First-principles data

Within HSEsol, the magnesium zinc mercury arsenide Mg4ZnHgAs4 in #156 (-1.5% uniaxial strain along [0001]) is found to have a calculated band gap of 0.6 eV.

Within HSE06, intermetallic Sr2Au3Ag4 in #69 is found to have a calculated band gap of 0.0 eV.

Within HSE12s, palmierite-type barium orthovanadate is found to have a calculated band gap of 5.7 eV. In experiments on Ba3V2O8 (R-3m), the band gap is 3.8 eV (powder, diffuse reflectance).

Within LDA, intermetallic Ag4Al in #166 (on the lattice of Ag4Sn) is found to have a calculated band gap of 0.0 eV.

Within HSE06, Hg5Se3Te2 in #44 is found to have a calculated band gap of 0.0 eV.

Within HSE06, Zr6CN4O in #5 (+3% biaxial strain in the (001) plane, other dimensions held) is found to have a calculated band gap of 0.0 eV.

Within LAK, the barium strontium iodide Ba2SrI6 in #189 (-1.6% uniaxial strain along [11-20]) is found to have a calculated band gap of 3.4 eV.

GaIn6As6Sb in #160 (+2.4% biaxial strain in the (0001) plane) was studied in BEEF-vdW, where its calculated band gap equals 0.0 eV.

Al2In2P3Sb in #160 (-3% biaxial strain in the (11-20) plane, other dimensions held) was studied in r²SCAN, where its calculated band gap equals 0.0 eV.

Within rev-vdW-DF2, intermetallic TaRh2Al in #123 (-2% uniaxial strain along [110]) is found to have a calculated band gap of 0.0 eV.

C6H18AlCl3N2 in #62 (+2% uniaxial strain along [100]) was studied in SCAN+rVV10, where its calculated band gap equals 6.4 eV.

intermetallic Ag8Pb in #139 was studied in BLYP, where its calculated band gap equals 0.0 eV.